triclinic hilgardite (Ca2B5O9Cl·H2O) (P1): theory against experiment

### Volume
| source | value | notes |
|---|---|---|
| DFT-r2SCAN | 10.27 Å³/atom | calculated |
| lab | 10.24 Å³/atom | 297 K, diffraction |

### Density
| source | value | notes |
|---|---|---|
| DFT-r2SCAN | 2.68 g/cm³ | calculated |
| lab | 2.71 g/cm³ | hilgardite, triclinic, single crystal |